DFT results

We ran DFT (PBEsol) on HfZr2TiO8 (I-4) (+2% biaxial strain in the (001) plane) and found that its cell volume per atom is 11.1 Å^3/atom. When cubic perovskite PbKBr₃ is calculated with MACE-MPA-0 (machine-learned potential), the cell volume per atom is 42.7 Å^3/atom. When Ba₂ZrTiO₆ (barium zirconium titanium oxide) (P4/mmm, No. 123) (external pressure of 8 GPa) is calculated with PBEsol+D3(BJ), the cell volume per atom is 12.8 Å^3/atom. When Ge5Si3 (P3m1) (at 0.5 GPa) is calculated with DFT (PBEsol), the cell volume per atom is 21.4 Å^3/atom. When W₃Mo₅N₈ (tungsten molybdenum nitride) (Pmm2, No. 25) (Pmm2-ordered, unlike-pair fraction 31%) is calculated with DFT (LDA), the cell volume per atom is 9.7 Å^3/atom. As measured, AgVO3 (C2/c) has a volume of 14.08 Å³/atom (diffraction). When AgVO₃ (silver vanadium oxide) (Fd3̄m, No. 227) is calculated with SevenNet-0+D3(BJ) (machine-learned potential), the cell volume per atom is 12.3 Å^3/atom. Experiment gives ScI3O9 (R-3) a volume of 14.67 Å³/atom (diffraction). We ran SevenNet-0 (machine-learned potential) on ScI3O9 (P63) and found that its cell volume per atom is 16.6 Å^3/atom. When GeSi₂O₆ (C2, No. 5) is calculated with PET-OMat-S (machine-learned potential), the cell volume per atom is 13.6 Å^3/atom. We ran DFT (PBEsol) on TaMoO₄ (tantalum molybdenum oxide) (P2₁/c, No. 14) and found that its cell volume per atom is 10.6 Å^3/atom. We ran SevenNet-l3i5 (machine-learned potential) on Hf₃ZrSe₈ (hafnium zirconium selenide) (P4̄2m, No. 111) and found that its cell volume per atom is 24.0 Å^3/atom. We ran MACE-MPA-0 (machine-learned potential) on Nb₃CN₂ (P3̄m1, No. 164) and found that its cell volume per atom is 11.1 Å^3/atom. We ran DFT (PBEsol) on the Mn-Ir-Co compound Mn₂IrCo (C2/m, No. 12) (external pressure of 7.5 GPa) (remark: not the ground state) and found that its cell volume per atom is 11.1 Å^3/atom.